Calculated properties

hexagonal Laves phase Fe2Ti / GGA-PBE (remark: doubtful) / volume per atom 12.7 Å³/atom; vs experiment: volume = 12.89 Å³/atom (diffraction)
CLi6S (space group P-6m2) / GGA-PBEsol / volume per atom 11.9 Å³/atom
ordered AlTe0.5Se0.25S0.25 (space group P3m1), -3% isotropic strain within the (0001) plane / PBE+D3(BJ) / volume per atom 25.4 Å³/atom
Zn2SnO4 (dizinc stannate) (space group I-42d) / SevenNet-0+D3(BJ) (machine-learned potential) / volume per atom 12.3 Å³/atom
GaBN2 (space group R3m) / GGA-PBEsol / volume per atom 8.6 Å³/atom
ordered LiGa0.5In0.5I3 (space group Fm-3m) / PET-OMat-S (machine-learned potential) / volume per atom 42.1 Å³/atom
AlIn2P2Sb (space group Imm2) / PET-OMat-S (machine-learned potential) / volume per atom 27.5 Å³/atom
PbCdSeTe (space group R3m), -0.5% biaxial strain in the (0001) plane / RPBE / volume per atom 30.2 Å³/atom
ordered Sc0.5Al0.5N (space group P3m1), at p = 8 GPa / SevenNet-0 (machine-learned potential) / volume per atom 12.0 Å³/atom
N2NiPb2 (space group I4/mmm), at p = 12 GPa / vdW-DF2 / volume per atom 17.1 Å³/atom
As2In7N2P3 (space group Cm), -0.5% isotropic strain within the (010) plane / MACE-MPA-0+D3(BJ) (machine-learned potential) / volume per atom 22.9 Å³/atom
SnZnSeTe (space group R3m) / PET-OMAD-S (machine-learned potential) / volume per atom 24.3 Å³/atom
IrW (space group Pm-3m) / MACE-MPA-0 (machine-learned potential) / volume per atom 15.6 Å³/atom; vs experiment: IrW (Pmma): volume = 14.78 Å³/atom (diffraction)
CuIn2Ni3 (space group P-6m2), -0.5% isotropic strain within the (0001) plane / GGA-PBEsol / volume per atom 15.3 Å³/atom
Mg3Sb2 (space group P-3m1) / GGA-PBE / volume per atom 26.9 Å³/atom; vs experiment: volume = 26.18 Å³/atom (diffraction)
wurtzite boron nitride / r2SCAN+D3(BJ)-ATM / volume per atom 5.9 Å³/atom; vs experiment: BN (F-43m): volume = 5.91 Å³/atom (diffraction)